First-principles data

With DFT-PBEsol, we obtain for tetragonal Cs$_{2}$RbBr$_{3}$ [I4/mmm, #139] a volume of 44.6 Å^3/atom.

Calculations on cubic MnCr$_{2}$O$_{4}$ [F-43m, #216] with DFT-HSE06 yield a total magnetic moment per atom of 0.86 μB/atom. As measured, MnCr2O4 (Fd-3m) has a saturation moment per atom of 0.1714 μB (net low-temperature moment based on neutron diffraction).

Calculations on rhombohedral CdZnTe$_{2}$ [R3m, #160] with DFT-PBEsol yield a mass density of 5.846 g/cm3, a ⟨d$_{NN}$⟩ of 2.670 Å, an a of 4.420 Å, a c-axis lattice parameter of 21.80 Å and a ⟨d$_{NN}$⟩ (Zn site, 4-fold coordination) of 2.661 Å.

With DFT-PBE, we obtain for monoclinic Hf$_{2}$ZrTiO$_{8}$ [P2, #3] (+0.8% [001] uniaxial strain) an E$_{strained}$ − E$_{unstrained}$ of 0.230 meV per atom and a uniaxial normal stress (compression negative) of 0.786 GPa.

Calculations on monoclinic LuYTa$_{2}$O$_{8}$ [C2, #5] with SevenNet-l3i5+D3(BJ) (machine-learned potential) yield a lowest optical phonon frequency at Γ (imaginary shown as negative) of 101.6 1/cm.

Calculations on orthorhombic Cu$_{2}$AgF$_{4}$ [Cmmm, #65] with DFT-PBE yield a mass density of 4.943 g/cm3, a ⟨d$_{NN}$⟩ of 2.041 Å, an a of 6.064 Å, a b lattice parameter of 9.292 Å, a c-axis lattice parameter of 3.708 Å and a ⟨d$_{NN}$⟩ (Cu site, 4-fold coordination) of 2.015 Å.

Calculations on monoclinic Mg$_{2}$CdZn$_{3}$O$_{6}$ [Cm, #8] (uniaxially strained by -2.25% along [001], zero transverse strain) with DFT-r2SCAN yield an E$_{strained}$ − E$_{unstrained}$ of 3.640 meV per atom and a uniaxial normal stress (compression negative) of -4.173 GPa.

Calculations on a sheet of MoVS4 with DFT (LDA) yield a density of states within about 0.2 eV of the Fermi energy of 0.534 states/eV per atom.

With DFT-PBEsol, we obtain for rhombohedral Al$_{2}$PAs [R3m, #160] (+2.4% equibiaxial strain in (0001)) an a of 4.036 Å, a c-axis lattice parameter of 19.07 Å, a mass density of 2.960 g/cm3, a ⟨d$_{NN}$⟩ of 2.411 Å, a minimum distance from P to its nearest neighbors of 2.373 Å and a longest center-to-vertex distance in the P coordination polyhedron of 2.436 Å.

Calculations on orthorhombic Cd$_{4}$ZnS$_{5}$ [Imm2, #44] with DFT-PBE (remark: doubtful) yield a relative permittivity ε$_{r}$ (electronic contribution, averaged over directions) of 6.201.

With vdW-DF2, we obtain for rock-salt PbSe a volume of 33.4 Å^3/atom. In experiments on it, the volume is 28.67 Å³/atom (298 K, diffraction).

Calculations on trigonal In$_{2}$BSb$_{3}$ [P-3m1, #164] (-1% equibiaxial strain in (11-20)) with DFT-r2SCAN yield a density of states within about 0.2 eV of the Fermi energy of 0.420 states/eV per atom and a ⟨σ$_{∥}$⟩ (tension positive) of -0.920 GPa.

Calculations on hexagonal CoAs$_{6}$Te$_{2}$ [P-62m, #189] with PET-OMat-S (machine-learned potential) yield a volume of 21.7 Å^3/atom.

With DFT-r2SCAN, we obtain for trigonal MoTaSnSe$_{6}$ [P3m1, #156] (under 4 GPa pressure) a density of states within about 0.2 eV of the Fermi energy of 0.328 states/eV per atom.

With PBE0, we obtain for Ge3Si5 [P3m1] (+5.4% shear strain between [1-100] and [11-20]) (remark: doubtful: the step to a band edge, which was taken from another method's bands, may not hold here) a calculated band gap of 0.88 eV.

With DFT-r2SCAN, we obtain for trigonal Cd$_{2}$STe [P3m1, #156] (under biaxial strain of +3% in the (0001) plane, other dimensions fixed) a lowest optical phonon frequency at Γ (imaginary shown as negative) of 36.70 1/cm.

With PET-OMat-S (machine-learned potential), we obtain for Cd3S2Se [P2/m] a volume of 21.8 Å^3/atom.

With DFT-PBE, we obtain for Ga2BAs3 [Imm2] (-3% biaxial strain in the (010) plane) an E$_{strained}$ − E$_{unstrained}$ of 20.94 meV per atom and a ⟨σ$_{∥}$⟩ (tension positive) of -5.630 GPa.

Calculations on layered perovskite Li$_{2}$SrTa$_{2}$O$_{7}$ [I4/mmm, #139] with DFT-PBEsol yield a harmonic average of the effective mass of holes over crystal directions of 1.494 m0.

Calculations on rhombohedral In$_{2}$GaAlO$_{6}$ [R3, #146] (under 2 GPa pressure) with HSE06@PBE yield a calculated band gap of 3.84 eV.

Calculations on cubic PbHfO$_{3}$ [Pm-3m, #221] with MS2 yield a volume of 13.8 Å^3/atom. In experiments on PbHfO3 (Pbam), the volume is 14.12 Å³/atom (diffraction).

With PBE+D3(BJ), we obtain for monoclinic TaNb$_{2}$VO$_{10}$ [Pm, #6] (uniaxially strained by +1.5% along [100], zero transverse strain) (remark: doubtful) a CBM effective mass of 1.49 m0.

Calculations on orthorhombic W$_{2}$MoO$_{9}$ [Cmmm, #65] (+1.6% equibiaxial strain in (001)) with HSE06@PBE yield a calculated band gap of 1.84 eV.

Calculations on monoclinic FeCoB$_{2}$ [P2$_{1}$/m, #11] (+0.75% [010] uniaxial strain) with PET-OMat-S (machine-learned potential) yield a volume of 7.9 Å^3/atom.

With MACE-MPA-0 (machine-learned potential), we obtain for tetragonal Nb$_{4}$VN$_{5}$ [I4/mmm, #139] a bulk modulus of 269 GPa.

With vdW-DF2, we obtain for tetragonal KNaFeF$_{4}$ [I4mm, #107] (under 6 GPa pressure) a total magnetic moment per atom of 0.00 μB/atom.

Calculations on 1T-HfSe$_{2}$ [P-3m1, #164] (+0.8% equibiaxial strain in (0001)) with PBE+D3(BJ) yield a calculated minimum direct energy gap of 1.322 eV. Measurements on unstrained HfSe2 (1T, P-3m1) find a smallest direct gap of 2.02 eV (reflectivity).

With BLYP, we obtain for rhombohedral Ni$_{3}$SeO$_{6}$ [R3, #146] (remark: not the ground state) a volume of 10.5 Å^3/atom.

With DFT-PBE, we obtain for monoclinic Sr$_{3}$Mn$_{2}$P$_{2}$As$_{2}$ [C2/c, #15] an a of 12.47 Å, a b lattice parameter of 10.16 Å, a c-axis lattice parameter of 7.290 Å and a lattice angle β of the conventional cell of 100.1 °.

Calculations on tetragonal GeSb$_{2}$Se$_{2}$Te$_{2}$ [I-4m2, #119] with r2SCAN+SOC yield a calculated band gap of 0.00 eV.

With DFT-PBEsol, we obtain for enargite-type Cu$_{3}$PS$_{4}$ (remark: doubtful) a static relative permittivity of 11.4.

With WC, we obtain for Nb [Im-3m] (+2% biaxial strain in the (001) plane) a density of states within about 0.2 eV of the Fermi energy of 1.504 states/eV per atom and a Fermi velocity averaged over the Fermi surface of 5.497 10⁵ m/s.